HgSnSe2, ultrathin sheet by r2SCAN+rVV10 (remark: doubtful) -> ionization potential 4.87 eV
CdZnAu2Mg4Ba2 (P4mm), superlattice, 2/2 stacking by HSEsol+SOC (remark: doubtful) -> density of states N(E) averaged over approximately EF ± 0.4 eV 0.504 states/eV per atom
M'-YTaO4 (P2/c) by BLYP (remark: doubtful: it includes the strain energy of another functional's geometry) -> enthalpy of formation -3.57 eV/atom; vs measured: formation enthalpy -2067 kJ/mol (M' monoclinic, powder, 298 K, oxide melt solution calorimetry with literature oxide enthalpies)
LiNaTaNbSe6 (Amm2), 2 + 2 superlattice by GGA-PBEsol -> volume per atom 32.0 Å³/atom
Co3PtZr2Si2Ge2 (Pmm2), superlattice, 1/1 stacking by SCAN -> density of states N(E) averaged over approximately EF ± 0.4 eV 0.447 states/eV per atom
A15 Mo3Si (Pm-3n) by r2SCAN+SOC -> volume per atom 14.6 Å³/atom; vs measured: volume 14.61 Å³/atom (diffraction)
Pt3Ni3Cu2Rh2Ta2 (R3m), superlattice, 2/2 stacking by GGA-PBEsol -> enthalpy of formation -0.15 eV/atom
BiTa2Zr4Sb (P4/mmm), superlattice, 2/2 stacking by PET-MAD-S 1.6 (machine-learned potential) -> enthalpy of formation -0.28 eV/atom
FeNbZr (P4/mmm), superlattice, 1/1 stacking by GGA-PBEsol -> magnetic moment per atom 0.09 μ_B/atom
NiCuCo2Mo4 (Pmm2), superlattice, 2/2 stacking by HSE06 hybrid DFT -> calculated band gap Eg 0.00 eV
TaAs2 (C2/m) by MACE-MPA-0 (machine-learned potential) -> enthalpy of formation -0.47 eV/atom
Cu3KCsRbP2 (R3m), superlattice, 1/1 stacking by HSE06 hybrid DFT -> effective mass of electrons 0.47 mₑ